Calculated properties

| formula | symmetry | case | method | remark | result | experiment |
|---|---|---|---|---|---|---|
| zinc-blende Si₀.₅Ge₀.₅ | - | B–B defect pair (BGe–BGe), ordered alloy | HSE | - | binding energy (positive if they attract) (B_Ge(-1) + B_Ge(-1) → B_Ge–B_Ge(-2)) -0.45 eV | - |
| Sr2PtIrO6 | C2/m | (100) surface, ending in Sr over O, from the bulk band edges | r²SCAN | The ionisation energy lies outside the usual range, so it may be wrong | ionization potential 1.09 eV | - |
| (100) La₅V₂O₁₂ surface | C2 | outermost layer 2 La, subsurface 4 O | r²SCAN+U | - | empty surface states below conduction bottom 0.13 eV; tensile surface stress averaged over directions 0.4 N/m | - |
| diamond cubic Si | Fd-3m | P on Si's site next to Sb on Si's site | r²SCAN | - | transition level above valence band (+2/+1) 0.41 eV; transition level above valence band (+1/0) 0.59 eV | - |
| rock-salt YSe | - | - | r²SCAN | - | volume 23.9 Å³ per atom | volume 23.19 Å³/atom (diffraction) |
| BiSbTe3 | R3m | Te on Sb's site | r²SCAN+rVV10 with HSE06 band edges | - | unpaired electrons (charge +1) 0.00; unpaired electrons (charge 0) 1; unpaired electrons (charge -1) 0.00 | - |
| LaMnSi₂ | Cmcm | single molybdenum impurity atom | r²SCAN | it replaces Mn; with a chemical potential of -0.53 eV for the replaced atom | heat of solution from its element -0.21 eV | - |
| (010) C₃₀H₂₆Cu₃N₄O₁₀ surface | P1̄ | outermost layer H (out of 4 H), subsurface half a plane of H, C, C, half a plane of H, C, 3 H (out of 4 H) and C | r²SCAN+rVV10 | - | moment within spheres of topmost atoms (Cu) 0.64 μB | - |
| CaFe5O7 | Cmcm | - | r²SCAN+U | - | nearest neighbours (Fe–O) 1.89 Å; nearest neighbours (Ca–O) 2.27 Å | - |
| monoclinic ZrO₂ | - | Pd hopping between interstitial positions, q = +2 | HSE | - | migration barrier (within the (1 0 0) plane) 3.53 eV | - |
| SrY₂S₄ | Pnma | La incorporated on the Sr sublattice (LaSr) | r²SCAN with HSE06 band edges | - | transition level above valence band (+1/0) 2.73 eV; transition level below conduction band (+1/0) 0.03 eV | - |
| zinc-blende AlAs | - | migration of the S_{As}–V_{As} pair, q = -2 | RPA+ on r²SCAN's orbitals | this method missed its lab check | migration barrier (in all three dimensions) 2.86 eV | - |
| Sb₀.₇₃₃Bi₁.₂₆₇Te₃ | R3̄m | statistically disordered mixed crystal | r²SCAN+rVV10 | - | volume 34.2 Å³ per atom | - |
| γ-Si₃N₄ | - | Si on the N site (SiN) | r²SCAN with HSE06 band edges | - | emission width at 300 K (hole capture at charge -1) 0.61 eV | - |
| KNaLaNbO₅ | P4/nmm | Mg incorporated on the La sublattice (MgLa) | HSE | - | transition level above valence band (+1/-1) 1.42 eV; transition level below conduction band (+1/-1) 3.65 eV | - |
| Cs2MnSnTe4 | Fddd | (011) surface, ending in Cs over Te, from the bulk band edges | HSE | - | ionization potential 4.38 eV | - |
| Cu₆NbVTe₈ | P4̄2m | N incorporated on the Te sublattice (N_{Te}), Wyckoff position 4n (0.25, 0.25, 0.37), chemical-potential limit that minimizes the defect formation energy | r²SCAN+rVV10 with HSE06 band edges | - | formation energy with Fermi level at valence band top (charge 0) 2.65 eV; formation energy with Fermi level at valence band top (charge -1) 2.75 eV | - |
| cristobalite-like GeSe₂ | I4̄2d | neutral Se monovacancy (VSe), under selenium-rich conditions | r²SCAN+rVV10 | - | unrelaxed formation energy 2.25 eV; change of net moment 0.0 μB | - |
| HgSb₂Se₂Cl₂ | C2/m | - | r²SCAN+rVV10 | - | exfoliation energy 25.2 meV/Å²; exfoliation energy 122 meV/atom; layer ionisation energy 6.57 eV | - |
| TbHoO₂Br₂ | P4mm | - | r²SCAN+rVV10 | - | layer spacing in the crystal 8.20 Å; shortest contact between layers 3.82 Å | - |
| (011̄2) MgNi₄O₈ surface | R3̄m | outermost layer O, subsurface Ni₂O₂, from the bulk band edges | HSE | - | ionization potential 7.82 eV | - |
| Zn0.75Cd0.25Te | P63mc | random alloy | r²SCAN+rVV10 | - | mean nearest neighbour distances (Zn–Te) 2.64 Å; mean nearest neighbour distances (Cd–Te) 2.80 Å | - |
| calcite-type InBO₃ | - | O monovacancy (VO) | HSE | - | transition level above valence band (+2/0) 2.86 eV; transition level below conduction band (+2/0) 1.85 eV | - |
| (110) KH₂PO₂ surface | C2/c | outermost layer H, subsurface HPO | r²SCAN | - | outer atoms move out from slab middle (H) 0.12 Å | - |
| diamond (C) | - | Si–Si defect pair (SiC–SiC) | HSE | - | metastable transition level above valence band (-1/-2) 3.77 eV; metastable transition level below conduction band (-1/-2) 1.54 eV | - |
| kesterite Cu₂ZnSnSe₄ | - | Sb incorporated on the Sn sublattice (SbSn) | HSE | - | emission width at 300 K (hole capture at charge 0) 0.26 eV | - |
| ordered Ba₀.₂₅Sr₀.₇₅F₂ | Pm3̄m | H interstitial (Hᵢ), at the allowed chemical potentials that minimize its formation energy | r²SCAN with HSE06 band edges | - | formation energy with Fermi level in mid gap 1.45 eV | - |
| Cu2Mg7O9 | P-1 | (12-2) surface, ending in Cu2Mg7O9 over Cu2Mg7O9, from the bulk band edges | r²SCAN | - | ionization potential 4.03 eV | - |
| ordered In₀.₅Ga₀.₅N | I4̄2d | Mg incorporated on the In sublattice (MgIn) | r²SCAN with HSE06 band edges | - | transition level above valence band (0/-1) 0.04 eV; transition level below conduction band (0/-1) 1.45 eV | - |
| GeSe₀.₂₄₄Te₀.₇₅₆ | R3m | statistically disordered mixed crystal | HSE | - | calculated band gap with spin-orbit coupling 0.70 eV; calculated least direct gap 0.91 eV; calculated gap bowing -0.19 eV | - |
| BaPdS₂ | Cmcm | Ba monovacancy (VBa) | r²SCAN+rVV10 with HSE06 band edges | - | transition level above valence band (0/-2) 0.54 eV; transition level below conduction band (0/-2) 0.66 eV | - |
| (100) CoIn₃ surface | P4₂/mnm | outermost layer half a plane of In, subsurface CoIn₂ | r²SCAN | - | tensile surface stress averaged over directions 2.0 N/m | - |